DFT results

formula & symmetry & system & method & remark & result & experiment \\
\hline
tetragonal Zn2NaGe2 & I4/mmm, No. 139 & +2% uniaxial strain along [001] & GGA-PBEsol & - & softest optical mode frequency at q = 0 (negative if unstable) 55.54 cm-1 & - \\
tetragonal Cu3Li & I4/mmm, No. 139 & - & GGA-PBE & - & lattice parameter along the a axis 3.649 Å; unit-cell parameter c 7.346 Å; theoretical density 6.708 g/cm3; average nearest-neighbor distance ⟨dNN⟩ 2.580 Å; minimum first-shell distance around Cu 2.580 Å; longest Cu–X distance (X = first-shell neighbor) 2.589 Å & - \\
orthorhombic TiWO4 & Cmmm, No. 65 & - & GGA-PBE & - & DOS within ~0.2 eV of EF 0.593 states/eV per atom & - \\
rhombohedral Al2NP & R3m, No. 160 & +1.5% biaxial strain in the (0001) plane & PET-MAD-S 1.6 (machine-learned potential) & - & mean atomic volume 15.2 Å³/atom & - \\
orthorhombic MoW2O9 & Cmmm, No. 65 & - & GGA-PBE & - & calculated band-gap energy 0.27 eV & - \\
tetragonal TaBiCa2O6 & I4/m, No. 87 & - & DFT-LDA & - & mean atomic volume 13.6 Å³/atom & - \\
monoclinic Al5Cu6 & C2/c, No. 15 & +1% biaxial strain in the (001) plane & GGA-PBEsol & - & lattice parameter along the a axis 10.60 Å; b-axis lattice constant 6.767 Å; unit-cell parameter c 8.982 Å; theoretical density 5.425 g/cm3; average nearest-neighbor distance ⟨dNN⟩ 2.453 Å; minimum first-shell distance around Cu 2.444 Å & - \\
thortveitite-type Mg2As2O7 & C2/m, No. 12 & - & GGA-PBEsol & - & mean atomic volume 12.1 Å³/atom & volume 11.77 Å³/atom (diffraction) \\
trigonal Re2S3Te & P3m1, No. 156 & - & DFT-LDA & - & heat of formation -0.28 eV atom⁻¹ & - \\
orthorhombic TaPb2ScO6 & Pmm2, No. 25 & -1% uniaxial strain along [100] & r²SCAN & - & mean atomic volume 13.8 Å³/atom & - \\
tetragonal Ti2ZrHfO8 & I-4, No. 82 & +1% biaxial strain in the (001) plane & GGA-PBE & - & lattice parameter along the a axis 5.034 Å; unit-cell parameter c 10.45 Å; theoretical density 6.188 g/cm3; average nearest-neighbor distance ⟨dNN⟩ 1.916 Å; minimum first-shell distance around Hf 2.160 Å; longest Hf–X distance (X = first-shell neighbor) 2.261 Å & - \\
Al7PAs5Sb & R3m & - & TPSS & doubtful: it includes the strain energy of another functional's geometry & heat of formation -0.43 eV atom⁻¹ & - \\
cubic MnCd2SiO6 & Fm-3m, No. 225 & - & DFT-LDA & not the ground state & calculated band-gap energy 0.25 eV & - \\
monoclinic GaCo2LiO4 & C2/m, No. 12 & - & GGA-PBEsol & - & lattice parameter along the a axis 10.99 Å; b-axis lattice constant 2.827 Å; unit-cell parameter c 5.057 Å; theoretical density 5.700 g/cm3; average nearest-neighbor distance ⟨dNN⟩ 1.931 Å; β (conventional cell) 106.6 deg & - \\
trigonal Al2RbKGe2O8 & P3, No. 143 & - & r²SCAN & - & mean atomic volume 15.8 Å³/atom & - \\
hexagonal La2O3 & - & - & PBE0 & - & calculated lowest direct bandgap 6.228 eV & La2O3 (C-form, Ia-3): optical gap 5.6 eV (film, onset of strong absorption, UV absorption edge) \\